First-principles data

With GGA-PBEsol, we obtain for Mn substituting for Bi in Bi₂O₂Te (I4/mmm) (substitution level 1/10) a substitution energy of -0.03 eV.
Calculations on the (010) As₃BiSe₆ surface (P2₁/m) (7.7 Å slab) with LDA yield a calculated band gap of 0.62 eV.
With HSE, we obtain for Ge substituting for Si (site 1 of 3) in Ca₂Pt₃Si₄Zn (C222) (substitution level 1/12) a density of states within about 0.4 eV of the Fermi level of 0.321 states/eV per atom.
Calculations on the (100) Pd₇V₅ surface (C2/m) (8.1 Å slab) with HSE yield a calculated band gap of 0.00 eV.
Calculations on the (11-20) surface of Sc2AuGa3 (P3m1) (8.6 Å film) with r²SCAN yield a calculated band gap of 0.00 eV.
Calculations on AlCu₂Mn Heusler alloy (Fm3̄m) with vdW-DF-cx yield a density of states within about 0.4 eV of the Fermi level of 0.378 states/eV per atom, a spin polarisation near the Fermi level of -11.41 % and a largest spin moment on one atom of 3.299 μB. When it is measured, the ordered moment is 3.7 μB (for Mn, 77 K, neutron diffraction).
Calculations on a neutral vacant I site in Cl₂I₄Rb₂Th (C2/m) (36-atom simulation cell, with respect to the elemental phases) with r²SCAN+rVV10 (remark: doubtful: it includes the strain energy of another functional's geometry) yield a formation energy of 3.78 eV.
Calculations on PbSn (I4̄m2) with PET-MAD-S 1.6 (machine-learned potential) yield a volume of 30.3 Å³/atom.
Calculations on the (110) surface of K2SCl6 (C2/m) (11.1 Å film) with LDA yield an electron affinity of 4.53 eV.
With TASK, we obtain for the (112̄0) Ca₄MgTe₅ surface (R3̄m) (4.4 Å slab) an electron affinity of 1.42 eV.
Calculations on Ga₂Ni₄ScZr (Amm2) with r²SCAN yield a lattice constant a of 8.057 Å, a lattice constant b of 4.050 Å, a lattice constant c of 7.019 Å, a density of 7.402 g/cm³, a mean distance to the nearest neighbour of 2.490 Å and a mean distance from Zr to its 8 nearest neighbours of 2.683 Å.
Calculations on Al substituting for Si (site 5 of 7) in ordered Ge₀.₀₆₂₅Si₀.₉₃₇₅ (R3) (substitution level 1/30) with HSE (remark: doubtful: it includes the strain energy of another functional's geometry) yield a substitution energy of 0.52 eV.
Calculations on KTbS2 (R-3m) with r²SCAN (remark: doubtful) yield a calculated widest gap near the Fermi level of 1.291 eV.
With HSE, we obtain for Ni3Sn-type InTi₃ a density of states within about 0.2 eV of the Fermi level of 0.522 states/eV per atom.
Calculations on Be₈O₃Se₅ (Cm) with r²SCAN yield a mean distance from O to its 4 nearest neighbours of 1.769 Å and a mean distance from Se to its 4 nearest neighbours of 2.219 Å.
Calculations on the (112̄0) CrFrSe₂ surface (R3m) (3.9 Å slab) with r²SCAN yield a largest spin moment on one atom of 3.252 μB.
Calculations on a neutral In vacancy in InGaTe3 (P1) (30-atom cell) with HSE yield a calculated widest gap near the Fermi level of 1.379 eV and a calculated gap between filled and empty levels of 0.000 eV.
Calculations on Cs2AgPbBr5Cl (I4mm) with r²SCAN yield a bulk modulus of 26 GPa.
Calculations on a 2D form of ordered W₀.₅Mo₀.₅S₂ (Cmm2) (layer count 1) with LDA yield an ionization energy of 6.09 eV.
Calculations on the (001) surface of Ti5O2 (C2/c) (10.7 Å film) with r²SCAN+rVV10 yield a density of states within about 0.2 eV of the Fermi level of 0.739 states/eV per atom.
With r²SCAN, we obtain for S substituting for As (site 2 of 2) in As₃Ge₂Hg₂P (C2) (with 8.33% sulfur) a lattice constant a of 12.62 Å, a lattice constant b of 5.942 Å, a lattice constant c of 5.933 Å, a mean distance from the doped site to its 4 nearest neighbours of 2.660 Å and a change in volume per atom of 0.667 %.
With r²SCAN, we obtain for CuGaLa (P31m) a density of states within about 0.4 eV of the Fermi level of 0.538 states/eV per atom.
Calculations on CrMnO₈Sb₂ (Cmmm) with GGA-PBEsol (remark: not the ground state) yield a longitudinal speed of sound in a polycrystal of 7.140 km/s, a transverse speed of sound in a polycrystal of 3.844 km/s and an elastic Debye temperature of 576.6 K.
Calculations on a neutral vacant Al site in AlCrHfRu (F4̄3m) (32-atom simulation cell, with respect to the elemental phases) with LDA (remark: doubtful: it includes the strain energy of another functional's geometry) yield a formation energy of 5.00 eV.